DFT results

* Cs2CeCl6 [P-3m1]: DFT-HSE06 theoretical smallest valence-to-conduction band separation at the same k-point 3.21 eV
* TlMgVO4 [Pnma]: DFT-HSE06 theoretical smallest valence-to-conduction band separation at the same k-point 2.92 eV, theoretical band gap with SOC 2.86 eV
* KORb [F-43m]: DFT-PBEsol theoretical smallest valence-to-conduction band separation at the same k-point 2.29 eV
* Cu₂S₃Si [Imm2]: DFT-HSE06 theoretical smallest valence-to-conduction band separation at the same k-point 1.23 eV, crystal density 3.91 g/cc, energy above the lowest-energy combination of other phases 14 meV atom⁻¹; vs observed: Cu2S3Si (Cc): band gap 2.56 eV (powder); Cu2S3Si (hexagonal (wurtzite), P63mc): density 3.81 g/cm³ (experimental, not X-ray)
* BaSiO3 [P212121]: DFT-HSE06 theoretical smallest valence-to-conduction band separation at the same k-point 6.50 eV
* F₆H₂SiZn₂ [Cmce]: HSE06+D3 theoretical smallest valence-to-conduction band separation at the same k-point 5.98 eV, crystal density 3.30 g/cc, energy above the lowest-energy combination of other phases 88 meV atom⁻¹
* RbNb3O8 [Cmcm]: DFT-HSE06 theoretical smallest valence-to-conduction band separation at the same k-point 4.28 eV
* Cs2SnI6 [Fm-3m]: DFT-HSE06 theoretical smallest valence-to-conduction band separation at the same k-point 0.77 eV
* RuPtSb4 [Pc], no spin: DFT-r2SCAN theoretical smallest valence-to-conduction band separation at the same k-point 0.49 eV
* As₃NbOSr₃ [Pnma]: DFT-HSE06 theoretical smallest valence-to-conduction band separation at the same k-point 1.81 eV
* ClF₆I₂Ta [P2₁2₁2]: DFT-HSE06 theoretical smallest valence-to-conduction band separation at the same k-point 2.25 eV
* O₃W [R3c]: DFT-HSE06 theoretical smallest valence-to-conduction band separation at the same k-point 3.74 eV; vs observed: O3W (P21/c): smallest direct gap 3.5 eV (direct optical gap, photoelectrochemical)
* AsKSe₂ [Ama2]: DFT-HSE06 theoretical smallest valence-to-conduction band separation at the same k-point 2.60 eV
* BiCaK [Pnma]: DFT-HSE06 theoretical smallest valence-to-conduction band separation at the same k-point 1.42 eV
* AlCl₃ [P6₃/mmc]: DFT-HSE06 theoretical smallest valence-to-conduction band separation at the same k-point 5.50 eV
* AlBr₄K [P2₁2₁2₁]: DFT-HSE06 theoretical smallest valence-to-conduction band separation at the same k-point 5.58 eV
* ClGe₂ [P-3m1]: DFT-HSE06 theoretical smallest valence-to-conduction band separation at the same k-point 1.01 eV
* H₂Na₆STe [P4/mmm]: DFT-HSE06 theoretical smallest valence-to-conduction band separation at the same k-point 3.50 eV
* Ba₂ClInO₃ [P4/nmm]: DFT-HSE06 theoretical smallest valence-to-conduction band separation at the same k-point 4.19 eV
* O₂Pd [P6₃mc]: r2SCAN+rVV10 theoretical smallest valence-to-conduction band separation at the same k-point 1.72 eV
* Cs₂N₁₂Sr [Cmcm]: DFT-HSE06 theoretical smallest valence-to-conduction band separation at the same k-point 5.23 eV
* BaC₄Sr [C2]: DFT-HSE06 theoretical smallest valence-to-conduction band separation at the same k-point 3.51 eV
* BNaO₂ [P2₁/c]: DFT-r2SCAN theoretical smallest valence-to-conduction band separation at the same k-point 4.82 eV
* O₁₂UY₆ [R-3]: DFT-r2SCAN theoretical smallest valence-to-conduction band separation at the same k-point 2.20 eV
* GeRb₂S₃ [C2/m]: DFT-HSE06 theoretical smallest valence-to-conduction band separation at the same k-point 3.39 eV
* IScTe [P2₁/m]: DFT-HSE06 theoretical smallest valence-to-conduction band separation at the same k-point 2.13 eV
* MnNi₃O₄ [Cmmm]: DFT-HSE06 theoretical smallest valence-to-conduction band separation at the same k-point 3.57 eV, crystal density 6.45 g/cc
* Ge₂O₆Te [P-31m]: DFT-HSE06 theoretical smallest valence-to-conduction band separation at the same k-point 3.18 eV, crystal density 6.27 g/cc, energy above the lowest-energy combination of other phases 132 meV atom⁻¹
* O₄Rb₂U [I4/mmm]: DFT-HSE06 theoretical smallest valence-to-conduction band separation at the same k-point 3.96 eV
* BaMgTe₂ [R-3m]: DFT-HSE06 theoretical smallest valence-to-conduction band separation at the same k-point 2.57 eV
* Br₃MgRb [P4/mbm]: r2SCAN+rVV10 theoretical smallest valence-to-conduction band separation at the same k-point 4.17 eV
* Bi₂OS₂ [P4/nmm]: DFT-HSE06 theoretical smallest valence-to-conduction band separation at the same k-point 1.31 eV; vs observed: band gap 0.99 eV (tetragonal layered, CeOBiS2 type, powder, diffuse reflectance)